| crystal | space group | case | method | remark | result | lab value |
|---|---|---|---|---|---|---|
| Ga$_{3}$Se$_{2}$S | P3m1, No. 156 | +1.5% biaxial strain in the (0001) plane | PBEsol+D3(BJ) | - | electron band mass 0.11 m_0 | - |
| Pt5Ni2 | I4/mmm | +1.5% uniaxial strain along [110] | MS-PBEl | - | D(E) averaged from about 0.2 eV below to about 0.2 eV above E$_{F}$ 1.328 states/eV per atom; spin polarization near the Fermi level -6.13 %; maximum spin magnetic moment on a single atom 0.794 μ_B | - |
| C$_{2}$ZnN$_{2}$S$_{2}$ | C2/m, No. 12 | at 0.5 GPa | DSH | - | calculated minimum direct energy gap 4.549 eV | - |
| AlB2-type CrB2 | P6/mmm | - | r2SCAN meta-GGA | - | bulk modulus B 245 GPa | bulk modulus = 230 GPa (powder, high-pressure X-ray diffraction) |
| PtMn | P4/mmm | +2% biaxial strain in the (100) plane | DFT (PBEsol) | - | maximum spin magnetic moment on a single atom 3.586 μ_B; E$_{strain}$ 14.17 meV/atom; average of the two in-plane principal stresses (tension taken as positive) 7.989 GPa | unstrained PtMn (P4/mmm): ordered moment = 4.3 μB (for Mn, neutron diffraction) |
| AlCr$_{2}$TaC$_{2}$ | P6$_{3}$/mmc, No. 194 | - | HSE06 hybrid DFT | - | D(E) averaged from about 0.4 eV below to about 0.4 eV above E$_{F}$ 0.191 states/eV per atom; spin polarization near the Fermi level 5.16 %; isotropic shear modulus μ (Hill approximation) 124.8 GPa; Hill Young's modulus E$_{H}$ 297.7 GPa; elastic stiffness coefficient c$_{11}$ 366.1 GPa; elastic stiffness coefficient c$_{12}$ 105.0 GPa | - |
| ordered Sb$_2$S$_{0.5}$Se$_{0.5}$Te$_2$ | - | 2D sheet | DFT (PBEsol) | - | reciprocal of the direction-averaged inverse hole effective mass 0.314 m_0 | - |
| Zn$_{4}$Pd$_{3}$CuBa$_{2}$ | C222, No. 21 | - | r2SCAN meta-GGA | - | D$_{calc}$ 7.317 g/cc; average distance from each atom to its closest neighbor 2.705 Å; lattice constant a 6.580 Å; b-axis lattice constant 10.14 Å; lattice constant c 6.249 Å; average Cu-site bond length (4 nearest neighbors) 2.519 Å | - |
| AlGaN2 | P3m1 | +2.4% uniaxial strain along [0001] | DFT (PBEsol) | - | reciprocal of the direction-averaged inverse hole effective mass 0.561 m_0; E$_{strain}$ 6.679 meV/atom; uniaxial normal stress (compression negative) 8.320 GPa | - |
| Al$_{2}$Co$_{8}$MoNb | P3m1, No. 156 | - | SevenNet-l3i5 (machine-learned potential) | without LO-TO splitting | maximum zone-center phonon frequency (no LO-TO splitting) 355 1/cm | - |
| Al$_{2}$PtTi | P2$_{1}$/m, No. 11 | - | HSE12s | - | D(E) averaged from about 0.2 eV below to about 0.2 eV above E$_{F}$ 0.343 states/eV per atom | - |
| HfTaNb4B8 | C2/m | +0.75% biaxial strain in the (001) plane | PET-MAD-S 1.6 (machine-learned potential) | - | E$_{strain}$ 2.029 meV/atom; average of the two in-plane principal stresses (tension taken as positive) 4.061 GPa | - |
| BaBi2Nb2O9 | I4/mmm | - | r2SCAN+D3(BJ) | - | formation energy from the elements -2.54 eV atom⁻¹ | - |
| Al$_{3}$Ga$_{4}$As$_{7}$ | R3, No. 146 | - | HSE06 hybrid DFT | - | calculated minimum direct energy gap 1.980 eV; reciprocal of the direction-averaged inverse hole effective mass 0.190 m_0 | - |
| LiH$_{3}$N$_{3}$C$_{3}$Se$_{3}$Cl | R3m, No. 160 | - | MACE-MPA-0 (machine-learned potential) | doubtful: it relaxed to a cell whose proportions differ from the given one's by over 8% | formation energy from the elements -0.24 eV atom⁻¹ | - |
| CsTaCl6 | R-3 | - | DD-RSH-CAM | - | calculated minimum direct energy gap 5.562 eV | - |
| Ru$_{7}$GeSi$_{6}$ | P4/mmm, No. 123 | - | MACE-MPA-0 (machine-learned potential) | without LO-TO splitting | maximum zone-center phonon frequency (no LO-TO splitting) 410 1/cm | - |
| Si5H10N2Te2 | C2/c | at 6 GPa | r2SCAN+rVV10 | - | calculated minimum direct energy gap 2.205 eV | - |
| Zn$_{2}$CdMn | I4/mmm, No. 139 | - | MS-B86bl | - | total magnetic moment per atom 0.00 Bohr magnetons per atom | - |
| C$_{8}$H$_{5}$ClN$_{2}$O$_{6}$ | P$\bar{1}$, No. 2 | - | r2SCAN+D3(BJ) | - | cell volume per atom 10.8 Å^3/atom | volume = 11.34 Å³/atom (93 K, diffraction) |
| Hg$_{3}$MgS$_{2}$Se$_{2}$ | R3m, No. 160 | - | SCAN+rVV10 | - | cell volume per atom 26.3 Å^3/atom | - |
| ordered Mg$_{0.25}$Zn$_{0.75}$Pt | I4/mmm, No. 139 | - | DFT (PBEsol) | - | elastic stiffness coefficient c$_{33}$ 224.3 GPa; elastic stiffness coefficient c$_{44}$ 92.07 GPa; ν$_{VRH}$ 0.325; polycrystalline longitudinal sound velocity 4.407 km s⁻¹; transverse acoustic velocity v$_{T}$ in polycrystalline form 2.246 km s⁻¹; Debye temperature (elastic) 308.9 K | - |
| CoCr | Pnma, No. 62 | at 20 GPa | r2SCAN meta-GGA | - | D(E) averaged from about 0.2 eV below to about 0.2 eV above E$_{F}$ 1.041 states/eV per atom | - |
| LaCN2Cl | P21/m | - | revTPSS | - | electron band mass 1.94 m_0 | - |
| Zr$_{5}$Ge | P$\bar{6}$2m, No. 189 | - | OFR2 | doubtful: it includes the strain energy of another functional's geometry | formation energy from the elements -0.18 eV atom⁻¹ | - |
| NiRhMo$_{2}$ | Pmmn, No. 59 | +0.75% biaxial strain in the (001) plane | DFT (PBEsol) | - | cell volume per atom 13.6 Å^3/atom | - |
| ordered MoS$_{0.5}$Se$_{1.5}$ | Pmm2, No. 25 | - | HSE06+D3(BJ) | doubtful: it includes the strain energy of another functional's geometry | formation energy from the elements -0.76 eV atom⁻¹ | - |
| RuAlMo$_{4}$N$_{2}$ | P$\bar{6}$m2, No. 187 | -1.5% uniaxial strain along [11-20] | MS1 | - | D(E) averaged from about 0.2 eV below to about 0.2 eV above E$_{F}$ 0.593 states/eV per atom | - |
| ordered Ta$_{0.5}$Nb$_{0.5}$N | P$\bar{3}$m1, No. 164 | - | DFT (PBEsol) | - | D(E) averaged from about 0.4 eV below to about 0.4 eV above E$_{F}$ 0.269 states/eV per atom | - |
| Na$_{3}$PO$_{4}$ | I$\bar{4}$2m, No. 121 | on the lattice of Ag3PO4 | HSE06 hybrid DFT | - | calculated minimum direct energy gap 5.513 eV | - |
| CuSnBaSe$_{3}$ | P2$_{1}$/m, No. 11 | - | r2SCAN meta-GGA | - | cell volume per atom 27.2 Å^3/atom | - |
| PdNiCo$_{6}$ | Pm, No. 6 | Pm order with 67% unlike pairs | HSE06 hybrid DFT | - | calculated bandgap energy 0.00 eV | - |